According to PET-MAD-S 1.6 (machine-learned potential), PbCaSe₂ (space group R3̄m) has a volume of 28.0 Å³ per atom.
According to PET-OMat-S+D3(BJ) (machine-learned potential), B-tantalum pentoxide has a volume of 12.1 Å³ per atom. Measurements on Ta2O5 (Pmmm) find a volume of 12.73 Å³/atom (diffraction).
According to DFT-PBEsol, CsRbLi2SnSe4 (space group P2) has a volume of 29.9 Å³ per atom.
According to DFT-HSE06, Ti₂SiGe (space group P2/m) has a volume of 15.2 Å³ per atom.
At the SevenNet-0 (machine-learned potential) level, GaW₂C (space group R3m) shows a volume of 13.4 Å³ per atom.
According to DFT-PBEsol, NiPt₂CoSi₂ (space group R3m) (+1.5% (0001) biaxial strain) has a volume of 13.5 Å³ per atom.
According to optB88-vdW, CN (space group Pnnm) (uniaxial strain ε = +0.5% along [010]) has a volume of 6.3 Å³ per atom.
According to PET-MAD-S 1.6 (machine-learned potential), Sn₂Ge₃Si₃ (space group Cmm2) has a volume of 24.6 Å³ per atom.
At the DFT (LDA) level, MoS2 (space group P-6m2) shows a volume of 18.9 Å³ per atom. Experiment gives MoS2 (R3m) a volume of 17.61 Å³/atom (diffraction).
At the HSE06+D3(BJ) level, SnZrTe₄ (space group P2/m) shows a volume of 29.5 Å³ per atom.
At the PET-OMat-S (machine-learned potential) level, Cr₂MnMo₃V₆ (space group Cmmm) shows a volume of 13.4 Å³ per atom.
According to DFT-r2SCAN, MoNbTaP₃ (space group Cm) has a volume of 15.4 Å³ per atom.
According to r²SCAN+D3(BJ), GeSbSe3 (space group R-3) (-0.5% uniaxial strain along [1-100]) has a volume of 26.8 Å³ per atom.
At the DFT-PBEsol level, La4Cu2AuGe (space group Pmm2) shows a volume of 25.0 Å³ per atom.
According to HSE06+D3(BJ), Ga₂AlP₃Ge₃S₃ (space group P31m) has a volume of 20.9 Å³ per atom.
At the DFT (LDA) level, SnCaS₂ (space group P4/mmm) (-1.5% (001) biaxial strain) shows a volume of 22.0 Å³ per atom.
According to r²SCAN+D3(BJ)-ATM, NbRb₂SeCl₅ (space group I4mm) has a volume of 28.5 Å³ per atom.
At the DFT (LDA) level, Nb₂Ba₂O₇ (space group C2/m) (pressure: 8 GPa) shows a volume of 14.0 Å³ per atom.
According to r²SCAN+SOC, Sr4Ga2Al (space group R-3m) has a volume of 33.8 Å³ per atom.
At the DFT-r2SCAN level, B2AsBi (space group P-4m2) shows a volume of 16.9 Å³ per atom.
According to PET-OMAD-S (machine-learned potential), AlIn₂ScN₄ (space group R3̄m) (pressure: 4 GPa) has a volume of 10.9 Å³ per atom.
According to PET-OMat-S (machine-learned potential), InYAgNaI₆ (space group R3) has a volume of 41.0 Å³ per atom.
According to GFN1-xTB (tight binding), B2NP (space group I-42d) (+1% uniaxial strain along [100]) has a volume of 8.7 Å³ per atom.
According to PET-OMat-S (machine-learned potential), Hf2Pb (space group I4/mmm) has a volume of 22.8 Å³ per atom.